Simulation summary

Formula  Space group  System  experimental value  Functional  Remark  Result
Mg4 O5 Sr1  C2/m, No. 12  -  -  r2SCAN  -  average bond length from O to its 6 closest atoms 2.237 angstrom
Ag2 Hf3 Pd6 Zr1  I4mm, No. 107  -  -  HSEsol  -  DOS near EF (about ±0.4 eV) 0.310 states/eV per atom; alloy formation enthalpy from the P4mm parent compounds Hf₂Pd₃Ag and Zr₂Pd₃Ag -0.485 meV/atom
Ag2 Br4 Pb1  C2/m, No. 12  -  -  PBEsol  -  calculated E_gap 2.3 eV
Mg1 O4 Ti2  Fd-3m, No. 227  biaxial ε∥ = +1%, (110) plane  -  PET-OMat-S (machine-learned potential)  -  elastic strain energy 1.484 meV/atom; direction-averaged in-plane stress σip (positive for tension) 2.131 GPa
Lu1 Rb1 S2  P6₃/mmc, No. 194  -  Lu1 Rb1 S2 (R-3m): optical gap 4.0 eV (at room temperature, from photoluminescence excitation spectra, on an Eu-doped single crystal)  DD-RSH-CAM+SOC  -  calculated E_gap 4.0 eV
Fe6 Ge1 La3 Si2  C2/m, No. 12  -  -  PET-OMat-S (machine-learned potential)  -  mean atomic volume 19 A^3/atom
Cd4 S1 Se1 Te2  R3m, No. 160  -  -  LDA  -  mean atomic volume 30 A^3/atom
Al2 P1 Sb1  P3m1, No. 156  at p = 4 GPa  -  r2SCAN  -  unit cell dimension a 4.027 angstrom; c-axis lattice parameter 6.681 angstrom; mass density 3.657 g/cm^3; average nearest-neighbor distance ⟨dNN⟩ 2.415 angstrom; shortest P nearest-neighbour distance 2.344 angstrom; maximum distance from P to its first-shell neighbors 2.416 angstrom
Ag2GeS3  Cc  -  Ag2GeS3 (Cmc21): formation enthalpy -0.342 eV/atom (298 K, EMF)  PBEsol  -  heat of formation -0.2 eV/atom
Al2 In2 P3 Sb1  R3m, No. 160  -  -  r2SCANh  -  calculated direct gap Eg,dir 1.361 eV
Ga2Al2N3As  Pmm2  -  -  SevenNet-l3i5 (machine-learned potential)  doubtful: it relaxed to a cell whose proportions differ from the given one's by over 8%  lowest q = 0 optical phonon frequency ν_opt (minus sign if imaginary) 85.47 cm^-1
Ca1 Mg1 Te5 Zn3  Imm2, No. 44  -  -  DD-r2SCANH  -  calculated direct gap Eg,dir 2.759 eV
Mg3 Mn3 Se4 Te2  P3m1, No. 156  using the Mg₃Zn₃Se₄Te₂ cell parameters  -  r2SCAN+rVV10  -  largest on-site spin moment 4.479 Bohr magnetons
Ba2 Ge1 In3  R-3m, No. 166  -  -  PBEsol  without LO-TO splitting  highest-frequency Γ mode without LO–TO splitting 161 cm^-1
Br2 I3 In1 K4  C2/m, No. 12  -  -  SevenNet-l3i5+D3(BJ) (machine-learned potential)  -  mean atomic volume 40 A^3/atom
C1 Si1 Ti2  P4/mmm, No. 123  -0.5% [100] uniaxial strain  -  PBEsol  -  mean atomic volume 13 A^3/atom